Co3NiMn4 (space group No. 229) by revTPSS -> calculated energy band gap 0.0 eV
Ag2CrBr6 (space group R-3), sheet, 2 layers by MGGAC -> calculated energy band gap 0.0 eV
KCdFBrCl (space group Pm) by HSEsol -> calculated energy band gap 4.5 eV
Mg2Ag2In, (100) film, about 8 Å thick (on the ordered crystal's own axes), with Cu for the outermost Ag by HISS -> calculated energy band gap 0.0 eV
Te2O3F2 (space group No. 2) by r²SCAN+D3(BJ) -> calculated energy band gap 3.9 eV
CoCu3In6 (space group No. 156), (11-20) surface, film thickness 6.7 Å by r²SCAN+rVV10 -> calculated energy band gap 0.0 eV
FrK2NbO4 (space group No. 121) by HSE06 hybrid DFT -> calculated energy band gap 5.1 eV
VIrCoAl (space group No. 216), (110) surface, film thickness 6.2 Å by DFT (PBEsol) -> calculated energy band gap 0.0 eV
UO3 (space group No. 19), (100) surface, film thickness 7.8 Å by r2SCAN meta-GGA -> calculated energy band gap 1.9 eV [experiment: bulk UO3 (phase not stated): band gap 2.3 eV]
V8W (space group No. 139) by HSEsol -> calculated energy band gap 0.0 eV
TiCrN (space group No. 129), (100) surface, film thickness 4.4 Å by HSE06 hybrid DFT (remark: doubtful) -> calculated energy band gap 0.0 eV
HfMo2Ga2, (100) slab, ≈10-Å-thick layer with the outermost Ga substituted by In, indices in the ordered crystal's lattice basis by HSE06 hybrid DFT -> calculated energy band gap 0.0 eV
NbSn2 (space group No. 139), (100) surface, film thickness 7.3 Å by HSEsol -> calculated energy band gap 0.0 eV [experiment: bulk NbSn2 (Fddd): band gap 0 eV (a metal, no gap)]
LiInS2 (space group No. 33), (100) surface, film thickness 6.9 Å by HISS -> calculated energy band gap 3.4 eV [experiment: bulk LiInS2 (orthorhombic wurtzite-type (beta-NaFeO2 type), Pna21): band gap 3.57 eV (single crystal, 300 K, optical absorption edge)]
InGaAl2S6 (space group No. 146) by HSE06 hybrid DFT -> calculated energy band gap 2.6 eV
Ra2Sn (space group No. 225), (111) surface, film thickness 9.8 Å by r²SCAN+SOC -> calculated energy band gap 0.2 eV